{"formula": "LaPd2Sn2", "sg": "No. 12", "xc": "PBEsol", "energy of formation [eV per atom]": -0.82}
{"formula": "CrSeI", "sg": "No. 11", "case": "antimony atom occupying a selenium lattice site, substitution level 1/8", "xc": "SevenNet-l3i5 (machine-learned potential)", "remark": "doubtful: it includes the strain energy of another functional's geometry", "substitution energy [eV]": 1.60}
{"formula": "Nb4AlSiC2", "sg": "P-6m2", "case": "Ge substituting for Si, 1 in 4", "xc": "PBEsol", "substitution energy [eV]": 0.14}
{"formula": "β-LaYbS3", "xc": "SOGGA", "bulk modulus [GPa]": 83}
{"formula": "Ge3P4", "sg": "No. 215", "xc": "N12", "calculated widest gap near the Fermi level [eV]": 0.369, "calculated gap between filled and empty levels [eV]": 0.369}
{"formula": "La3RhNi2Sn3", "case": "film, in (10-10) orientation,, around 13 Å in thickness, indices relative to the ordered structure's axes, outermost La exchanged for Pr", "xc": "PBEsol", "mean distance to the nearest neighbour [Å]": 2.760, "height between the outermost atoms [Å]": 11.21, "distance from a replaced site to the nearest atom of the rest of the film [Å]": 2.837}
{"formula": "silver orthosilicate (Ag4SiO4)", "sg": "No. 86", "xc": "SevenNet-l3i5 (machine-learned potential)", "volume [Å³ per atom]": 15.3, "experiment": "volume 14.75 Å³/atom (diffraction)"}
{"formula": "Sr2TiPtO6", "sg": "I4/m", "case": "Bi substituting for Pt, 1 in 4", "xc": "r2SCAN", "remark": "doubtful", "substitution energy [eV]": 0.13}
{"formula": "Nb3AlC", "sg": "No. 63", "xc": "SOGGA", "density of states within about 0.4 eV of the Fermi level [states/eV per atom]": 0.465}
{"formula": "Sc6As5Se", "sg": "C2/m", "case": "neutral Sc interstitial, 36-atom cell, from the pure elements", "xc": "PBEsol", "defect formation energy [eV]": 4.08}
{"formula": "LaRuFeSi2", "sg": "No. 119", "case": "(100)-oriented surface, 8.2 Å slab", "xc": "PBEsol", "density of states within about 0.2 eV of the Fermi level [states/eV per atom]": 0.749, "spin polarisation near the Fermi level [%]": -10.35, "largest spin moment on one atom [μB]": 2.124}
{"formula": "Zn4N2HF", "sg": "No. 22", "xc": "MS1", "volume [Å³ per atom]": 11.0}